Crystal & Symmetry & Case & Method & Volume [Å³ per atom] & observed \\
\hline
NbSi$_{8}$Ti$_{2}$Zr & No. 6 & - & r2SCAN & 15.0 & - \\
PtS$_{4}$Se$_{2}$Sn$_{2}$ & No. 156 & at 3 GPa & PET-OMAD-S+D3(BJ) (machine-learned potential) & 19.0 & - \\
ScGa2AlN4 & Pm & - & PBEsol & 11.8 & - \\
BaHf$_{2}$S$_{6}$Sr & No. 187 & - & PBE & 25.1 & - \\
MoNi & No. 123 & - & rSCAN & 12.9 & - \\
Ba$_{2}$O$_{6}$SbV & No. 6 & - & MACE-MPA-0 (machine-learned potential) & 18.8 & - \\
In2GaAlN4 & I-4 & +3% biaxial strain in the (001) plane & GFN1-xTB (tight binding) & 15.0 & - \\
Mo$_{4}$N$_{6}$WZr & No. 156 & - & PET-OMat-S (machine-learned potential) & 10.4 & - \\
AgSbO3 & Fd-3m & - & PET-MAD-S 1.6+D3(BJ) (machine-learned potential) & 13.5 & volume = 13.44 Å³/atom (298 K, diffraction) \\
CaF$_{2}$ & No. 136 & +1.2% biaxial strain in the (001) plane & PBE & 16.6 & unstrained CaF2 (Fm-3m): volume = 13.58 Å³/atom (diffraction) \\
Se$_{2}$Si & No. 152 & - & PET-OMat-S+D3(BJ) (machine-learned potential) & 24.5 & Se2Si (Ibam): volume = 28.28 Å³/atom (diffraction) \\
ordered CdS$_{0.5}$Se$_{0.5}$ & No. 166 & - & PBE & 22.1 & - \\
inverse perovskite Ba$_{3}$OPb & No. 221 & - & optB88-vdW & 33.4 & volume = 32.54 Å³/atom (diffraction) \\
Rb5PI2 & P4/mmm & at 1 GPa & PET-OMAD-S+D3(BJ) (machine-learned potential) & 45.6 & - \\
Bi$_{2}$Hg$_{3}$ & No. 224 & - & MACE-MPA-0 (machine-learned potential) & 36.3 & - \\
CuIO$_{3}$ & No. 173 & - & PBEsol & 14.0 & - \\
C$_{4}$MgOs$_{2}$Zr & No. 99 & -2% biaxial strain in the (110) plane & CHGNet 0.3.0 (machine-learned potential) & 12.0 & - \\
B1 InN & - & - & r2SCAN & 12.7 & InN (P63mc): volume = 15.39 Å³/atom (diffraction) \\
ordered AlP$_{0.5}$As$_{0.5}$ & No. 31 & - & PBE+D3(BJ) & 21.5 & - \\
α-GeTe & - & - & PET-OMAD-S (machine-learned potential) & 26.1 & GeTe (Fm-3m): volume = 26.81 Å³/atom (diffraction) \\
CuPt-ordered InAs$_{0.5}$Sb$_{0.5}$ & No. 160 & - & PET-MAD-S 1.6 (machine-learned potential) & 31.6 & - \\
zinc-blende AlP & - & - & GFN1-xTB (tight binding) & 21.5 & - \\
rock-salt CSi & No. 225 & - & MACE-MPA-0 (machine-learned potential) & 8.5 & CSi (R3m): volume = 10.33 Å³/atom (diffraction) \\
ordered Hf$_{0.5}$Zr$_{0.5}$O$_{2}$ & No. 14 & - & SevenNet-l3i5 (machine-learned potential) & 13.0 & - \\